[GGA-PBEsol] Cl5Cs2MoO (I4mm, no. 107): magnetization M = 0.11 μ_B/atom
[r²SCAN] C2SiTi (P-4m2, no. 115), at 6 GPa: lattice parameter a = 3.158 angstrom, lattice parameter c = 4.577 angstrom, mass per unit volume = 3.637 g/cm3, average nearest-neighbor distance = 1.922 angstrom, shortest C–X distance (X in the first shell) = 1.893 angstrom, maximum first-shell bond length around carbon = 2.010 angstrom
[GGA-PBEsol] TlGaS2 (I4/mcm): atomic volume = 24.2 Å³ per atom
[GGA-PBEsol] Cd3S4Se2Zn3 (P3m1, no. 156): orientationally averaged effective hole mass (harmonic average) = 0.317 mₑ, arithmetic mean of the Voigt and Reuss shear moduli = 22.06 GPa, E_VRH = 59.36 GPa, C11 = 92.44 GPa, C12 = 50.09 GPa
[r²SCAN] RbTlGeCl5Br (Imm2) (remark: without LO-TO splitting): top zone-centre optical mode = 304 cm-1
[PET-OMAD-S (machine-learned potential)] anti-Ruddlesden-Popper Ca4OSb2: atomic volume = 24.8 Å³ per atom [experiment: volume = 25.53 Å³/atom (diffraction)]
[r²SCAN] SrCu2O2 (I41/amd), +1.6% uniaxial strain along [110]: softest optical mode frequency at q = 0 (negative if unstable) = 56.50 cm-1, average high-frequency dielectric constant = 5.544, polarization-averaged long-wavelength refractive index = 2.355
[AK13] HMgPRa (P3m1, no. 156), -1% biaxial strain in the (0001) plane: average high-frequency dielectric constant = 5.570, polarization-averaged long-wavelength refractive index = 2.360, Δn (ne − no) = -0.047